{"formula": "Fe9F29", "sg": "P6_3/m, No. 176", "xc": "r2SCAN+U", "rigidity modulus [GPa]": 27, "Young's modulus [GPa]": 57}
{"formula": "dinickel boride", "sg": "I4/mcm, No. 140", "xc": "DFT-r2SCAN", "rigidity modulus [GPa]": 114, "Young's modulus [GPa]": 300}
{"formula": "Hf2Mn3Co", "sg": "P6_3/mmc, No. 194", "xc": "DFT-r2SCAN", "rigidity modulus [GPa]": 83, "Young's modulus [GPa]": 203}
{"formula": "LuCu3CrTc3O12", "sg": "R-3, No. 148", "xc": "r2SCAN+U", "rigidity modulus [GPa]": 99, "Young's modulus [GPa]": 259}
{"formula": "Ca6AuO8", "sg": "I4/mmm, No. 139", "xc": "DFT-r2SCAN", "rigidity modulus [GPa]": 65, "Young's modulus [GPa]": 163}
{"formula": "Ni3TlBiS2", "sg": "R-3m, No. 166", "xc": "DFT-r2SCAN", "rigidity modulus [GPa]": 31, "Young's modulus [GPa]": 82}
{"formula": "Sm2Nb2O7", "sg": "Fd-3m, No. 227", "xc": "DFT-r2SCAN", "rigidity modulus [GPa]": 88, "Young's modulus [GPa]": 228}
{"formula": "Li2Zn4Co2Mn3TiO16", "sg": "P2_1, No. 4", "xc": "r2SCAN+U", "rigidity modulus [GPa]": 74, "Young's modulus [GPa]": 193}
{"formula": "ThZr5Ni2", "sg": "P2_1/m, No. 11", "xc": "DFT-r2SCAN", "rigidity modulus [GPa]": 31, "Young's modulus [GPa]": 83}
{"formula": "silica", "sg": "I4/m, No. 87", "xc": "DFT-r2SCAN", "rigidity modulus [GPa]": 105, "Young's modulus [GPa]": 267, "expt.": "SiO2 (amorphous): shear modulus 30 GPa (quartz fiber), Young's modulus 70 GPa (bulk)"}
{"formula": "BaIn2BiSb", "sg": "P2/m", "xc": "r2SCAN+rVV10", "rigidity modulus [GPa]": 20, "Young's modulus [GPa]": 50}
{"formula": "Rb4NaGeO3(NH)(NH2)", "sg": "P-1, No. 2", "xc": "DFT-r2SCAN", "rigidity modulus [GPa]": 10, "Young's modulus [GPa]": 27}
{"formula": "Ti5Fe2C5Sb", "sg": "P4/mmm, No. 123", "xc": "DFT-PBEsol", "rigidity modulus [GPa]": 147, "Young's modulus [GPa]": 362}
{"formula": "Ti2NbAl", "sg": "Fm-3m, No. 225", "xc": "DFT-r2SCAN", "rigidity modulus [GPa]": 58, "Young's modulus [GPa]": 151}
{"formula": "cubic potassium hexafluoroaluminate", "xc": "DFT-r2SCAN", "rigidity modulus [GPa]": 14, "Young's modulus [GPa]": 38}
{"formula": "ScTi3Mn4", "sg": "Im-3m, No. 229", "case": "spin-paired calculation", "xc": "DFT-r2SCAN", "rigidity modulus [GPa]": 35.5, "Young's modulus [GPa]": 99.5}
{"formula": "SrBeGe", "sg": "P6_3/mmc, No. 194", "xc": "DFT-r2SCAN", "rigidity modulus [GPa]": 49, "Young's modulus [GPa]": 114}
{"formula": "Cd3Mn5O8", "sg": "I-43m, No. 217", "xc": "r2SCAN+U", "rigidity modulus [GPa]": 21, "Young's modulus [GPa]": 59}
{"formula": "Co7NiPt2", "sg": "P4/mmm, No. 123", "xc": "DFT-r2SCAN", "rigidity modulus [GPa]": 68, "Young's modulus [GPa]": 185}
{"formula": "Pa2GeS", "sg": "R-3m, No. 166", "xc": "DFT-r2SCAN", "rigidity modulus [GPa]": 47, "Young's modulus [GPa]": 125}
{"formula": "zirconium titanate", "sg": "Pca2_1, No. 29", "xc": "DFT-r2SCAN", "rigidity modulus [GPa]": 78, "Young's modulus [GPa]": 205, "expt.": "ZrTiO4 (alloy, Pbcn): Young's modulus 161 GPa (impulse excitation on ceramics of several porosities)"}
{"formula": "Ge2O(BO3)2", "sg": "Cm, No. 8", "xc": "DFT-r2SCAN", "rigidity modulus [GPa]": 11, "Young's modulus [GPa]": 25}
{"formula": "MnGe", "sg": "P6/mmm", "xc": "DFT-r2SCAN", "rigidity modulus [GPa]": 85, "Young's modulus [GPa]": 208}
{"formula": "GaMoO4", "sg": "C2/m, No. 12", "xc": "DFT-r2SCAN", "rigidity modulus [GPa]": 121, "Young's modulus [GPa]": 310}